Computed values

ordered Ta₀.₇₅Nb₀.₂₅ in Fm3̄m / DFT-PBEsol / crystal density 14.97 g/cm3 / ⟨dNN⟩ 2.839 Å / lattice constant a 6.558 Å / mean Nb–neighbor distance (8 nearest neighbors) 2.839 Å / mean Ta–neighbor distance (8 nearest neighbors) 2.839 Å
Au in Fm-3m / EAM (force field) / volume 16.9 A^3/atom; vs experiment: volume 16.88 Å³/atom (293 K, diffraction)
WMoN2 in Imm2, (100) surface, 7.2 Å film / DFT-PBE / near-Fermi-level density of states (DOS, window half-width ≈ 0.2 eV) 0.646 states/eV per atom
Sr2Ge in Pnma, (010) surface, 10.2 Å film / revPBE+D3 / ionization energy 1.43 eV